DFT results

We ran PBE on GeSi2 in P3m1 and found that its cell volume per atom is 21.5 Å^3/atom.
When Mg₃S₂Se in P3m1 (under an applied pressure of 4 GPa) is calculated with TASK, the calculated minimum vertical band gap is 5.322 eV.
When CoPdNi in P3m1 (-2% (11-20) biaxial strain) is calculated with PBE, the total magnetic moment per atom is 0.93 μ_B/atom.
We ran PBEsol on Na6NBi in P-6m2 and found that its lowest optical phonon frequency at Γ (imaginary shown as negative) is -136.6 1/cm.
When NaVO2 in C2/m is calculated with PBE, the electronic DOS in a window of about ±0.4 eV centered on the Fermi energy is 0.531 states/eV per atom and the maximum spin magnetic moment on a single atom is 1.530 μB. When it is measured, the ordered moment is 0.98 μB (powder, for V).
We ran PBEsol on ordered AlP₀.₅As₀.₅ in P3m1 (uniaxial ε_[0001] = -2.4%, ε_⊥ = 0) and found that its average nearest-neighbor distance ⟨d_NN⟩ is 2.372 angstrom, its minimum first-shell coordination distance d_min of As is 2.417 angstrom and its longest As–neighbour distance in the first coordination sphere is 2.430 angstrom.
We ran LDA on PTaBr8 in P2/m and found that its calculated energy gap is 0.25 eV.
When BaCuSnO₄ in I4mm is calculated with PBE+D3(BJ) (remark: doubtful), the electronic DOS in a window of about ±0.2 eV centered on the Fermi energy is 0.172 states/eV per atom.
We ran HSE06@PBE on ordered MoSSe₀.₅Te₀.₅ in P3m1 (-3% (0001) biaxial strain) and found that its calculated minimum vertical band gap is 1.591 eV.
When SrGeCO in P3m1 (keeping the SrSnCO lattice) is calculated with MACE-MPA-0 (machine-learned potential) (remark: without LO-TO splitting), the top zone-centre optical mode is 435 1/cm.
When MnFeCr4S8 in F-43m is calculated with SevenNet-0 (machine-learned potential) (remark: not the ground state), the cell volume per atom is 17.9 Å^3/atom.
When RuNiCu in Fmm2 is calculated with AM05, the electronic DOS in a window of about ±0.2 eV centered on the Fermi energy is 1.465 states/eV per atom and the ⟨v_F⟩ is 2.539 10⁵ m/s.